Calculated properties

[r2SCAN meta-GGA] beta-NaFeO2-type MgSiN2: theoretical least direct gap = 5.18 eV [experiment: MgSiN2 (Pna21): smallest direct gap 6.35 eV (film, optical transmittance)]
[HSE06 hybrid DFT] rhombohedral Bi2Te3 [R-3m]: theoretical least direct gap = 0.86 eV, theoretical band gap with spin-orbit coupling = 0.08 eV [experiment: smallest direct gap 0.18 eV, band gap 0.15 eV (300 K)]
[HSE06 hybrid DFT] Sr6Nb2O11 [P1]: theoretical least direct gap = 5.12 eV, theoretical band gap with spin-orbit coupling = 5.05 eV
[HSE06 hybrid DFT] RbAuSeS2 [C2/c]: theoretical least direct gap = 2.70 eV, theoretical band gap with spin-orbit coupling = 2.47 eV
[r²SCANh] Ti2VO5 [Cc]: theoretical least direct gap = 1.14 eV, density = 4.47 g/cm³, energy above competing phases = 30 meV/atom
[r²SCAN+rVV10] K3TaTe2Se2 [Pnma]: theoretical least direct gap = 2.05 eV, theoretical band gap with spin-orbit coupling = 1.99 eV
[PBE0] scheelite-type ZrGeO4: theoretical least direct gap = 6.74 eV, density = 6.07 g/cm³
[HSE06 hybrid DFT] LiAlS2 [I-42d]: theoretical least direct gap = 4.60 eV, density = 2.05 g/cm³, energy above competing phases = -81 meV/atom
[HSE06 hybrid DFT] Ag3AsSe3 [R3c]: theoretical least direct gap = 1.81 eV
[HSE06 hybrid DFT] Ca4MnO6 [R-3c]: theoretical least direct gap = 4.21 eV
[HSE06 hybrid DFT] calcium ferrite-type MgAl2O4 [Pnma]: theoretical least direct gap = 7.14 eV
[HSE06 hybrid DFT] double perovskite La2CoIrO6: theoretical least direct gap = 1.31 eV, density = 8.30 g/cm³, energy above competing phases = -8 meV/atom [experiment: band gap 0.26 eV (thermal activation of resistivity)]